compound  space group  case  theory  remark  result  experimental value
CrP2  -  (100) film, about 7 Å thick, with W for the outermost Cr  BEEF-vdW  -  DOS near E<sub>F</sub> (about ±0.2 eV) 0.550 states/eV per atom  -
Fe<sub>2</sub>Co<sub>4</sub>SiGe<sub>3</sub>  Pmm2  -  MACE-MPA-0 (machine-learned potential)  -  formation enthalpy -0.21 eV/atom  -
InCuHfSe<sub>3</sub>  Cmcm  neutral antisite Cu on the Hf sublattice, cell size N<sub>atoms</sub> = 36  PBEsol  doubtful: the moment doesn't fit the electron count, so bands are partly filled on this k-mesh  total spin magnetic moment of the cell 0.648 Bohr magnetons; maximum spin magnetic moment on a single atom 0.120 Bohr magnetons  -
ZrNbCGe (11-20)  P-3m1  8.1 Å thick film  SCAN+rVV10  -  E<sub>vac</sub> − E<sub>F</sub> 3.66 eV  -
LaY<sub>2</sub>Sc<sub>2</sub>  -  (101) surface slab, film thickness ~12 Å, plane indexed on the ordered lattice, Lu replacing the outermost Sc atoms  PBEsol  -  DOS near E<sub>F</sub> (about ±0.2 eV) 1.619 states/eV per atom  -
Li<sub>2</sub>O (lithia)  P4<sub>2</sub>/mnm  (001) face, 4.6 Å thick film  evGW0@r2SCAN  doubtful  calculated energy gap 5.78 eV  bulk Li2O (Fm-3m): optical gap 6.6 eV (optical absorption)
Ca2VO4  Pbam  -  r2SCAN  -  volume 11.9 Å^3/atom  -
Mn<sub>2</sub>Fe<sub>5</sub> (100)  P-1  8.7 Å thick film  r2SCAN  -  calculated energy gap 0.00 eV  -
Ti<sub>5</sub>Fe<sub>4</sub>Rh  P4/mmm  -  r2SCAN  doubtful  net spin moment 0.16 μB/atom  -
InGaS<sub>2</sub>Se (010)  Cm  5.7 Å thick film  HSE06  -  calculated minimum direct band gap 2.762 eV  -
MgZn<sub>4</sub>Se<sub>5</sub>  I-4  -  optB86b-vdW  -  calculated max. energy gap near E<sub>F</sub> 1.426 eV; calculated energy gap between occupied and unoccupied states 1.426 eV  -
Ti<sub>3</sub>VCo<sub>4</sub>  P4/mmm  -  PBEsol+DMFT  -  largest persistent d-electron local moment in the paramagnet 0.668 Bohr magnetons; largest instantaneous d-electron local moment 2.045 Bohr magnetons; quasiparticle mass renormalisation 1.889  -
Au<sub>3</sub>InAl (010)  P2<sub>1</sub>/m  6.4 Å thick film  PBEsol  -  E<sub>vac</sub> − E<sub>F</sub> 4.59 eV  -
BaZn<sub>2</sub>Sb<sub>2</sub>  P-3m1  -  HSE06  doubtful: it includes the strain energy of another functional's geometry  formation enthalpy -0.64 eV/atom  -
NiTeO4  Imma  neutral Li interstitial, 24-atom cell  r2SCAN  not the ground state; doubtful: the moment doesn't fit the electron count, so bands are partly filled on this k-mesh  total spin magnetic moment of the cell 8.542 Bohr magnetons; maximum spin magnetic moment on a single atom 1.667 Bohr magnetons  -
Cu<sub>2</sub>SnTe<sub>3</sub> (010)  Imm2  19.3 Å thick film  PBEsol  -  E<sub>vac</sub> − E<sub>F</sub> 4.50 eV  -
La<sub>6</sub>CN<sub>2</sub> (100)  P-1  10.7 Å thick film  PBEsol  -  mean nearest-neighbour distance 2.418 angstrom; height difference between the highest and lowest nuclei in the film 9.482 angstrom; minimum atomic pair distance r<sub>min</sub> 2.236 angstrom  -
Sr<sub>2</sub>PdNi<sub>3</sub>Ge<sub>4</sub>  C222  Ga substituting for Ge (site 1 of 3), 1/12 substitution  HSE06  -  DOS near E<sub>F</sub> (about ±0.4 eV) 0.428 states/eV per atom  -
Hf<sub>3</sub>Ge<sub>2</sub>  P4/mbm  Pd substituting for Ge, 1/12 substitution  r2SCAN+rVV10  -  DOS near E<sub>F</sub> (about ±0.4 eV) 0.655 states/eV per atom  -
Sr2CdBiSb  Cmc21  -  B3PW91  doubtful: it includes the strain energy of another functional's geometry  energy of mixing ΔE<sub>mix</sub> (reference states: Sr<sub>2</sub>CdSb<sub>2</sub> and Sr<sub>2</sub>CdBi<sub>2</sub>, both in space group Cmc21) 1.688 meV atom⁻¹  -
AuAgSb (110)  F-43m  4.5 Å thick film  r2SCAN  -  DOS near E<sub>F</sub> (about ±0.2 eV) 0.505 states/eV per atom  -
Ca<sub>2</sub>CuO<sub>3</sub> (dicalcium cuprate)  Immm  -  LDA  -  DOS near E<sub>F</sub> (about ±0.4 eV) 0.124 states/eV per atom  -
Ca<sub>2</sub>Ir<sub>3</sub>AuGe<sub>4</sub>  P-4m2  neutral Ca vacancy defect, cell size N<sub>atoms</sub> = 40  r2SCAN  -  mean outward NN displacement Δr around the defect -0.015 angstrom; maximum host-atom displacement 0.039 angstrom  -
Ta<sub>5</sub>Si<sub>3</sub> (pentatantalum trisilicide)  Fmmm  -  r2SCAN+SOC  -  DOS near E<sub>F</sub> (about ±0.4 eV) 0.342 states/eV per atom  -
HfTaSe2Te2  Cm  sheet, 1 layer  LDA  -  DOS near E<sub>F</sub> (about ±0.2 eV) 0.447 states/eV per atom  -
CaZnP  C2/m  (100) surface, 9.6 Å film  N12  -  E<sub>vac</sub> − E<sub>F</sub> 2.79 eV  -
PrNi<sub>4</sub>Cd  F-43m  Ga substituting for Cd, 1/4 substitution  PBEsol  -  substitutional energy -0.47 eV  -
NaAgIn2Te4  I-42m  Cd substituting for In, 1 in 8  r2SCAN  -  lattice parameter a 6.407 angstrom; unit-cell parameter c 14.00 angstrom; mean dopant–neighbour distance over the 4 closest atoms 2.834 angstrom; ΔV<sub>atom</sub>/V<sub>atom</sub> -0.194 %  -
Sr<sub>2</sub>AsCl  R-3m  neutral antisite As on the Cl sublattice, cell size N<sub>atoms</sub> = 28  HSE06  -  calculated max. energy gap near E<sub>F</sub> 1.327 eV; calculated energy gap between occupied and unoccupied states 0.000 eV; total spin magnetic moment of the cell 2 Bohr magnetons; maximum spin magnetic moment on a single atom 0.555 Bohr magnetons  -
LaRh<sub>4</sub>In<sub>6</sub> (001)  I-42m  14.9 Å thick film  PBEsol  -  surface energy per unit area 1.25 J m-2  -
anti-NiAs-type niobium mononitride  -  Si substituting for Nb, 1/18 substitution  GAM  -  DOS near E<sub>F</sub> (about ±0.4 eV) 0.263 states/eV per atom  -
LaAlWO<sub>6</sub>  P312  -  HISS+SOC  -  calculated minimum direct band gap 5.335 eV; harmonic average of the effective mass of holes over crystal directions 1.298 mₑ  -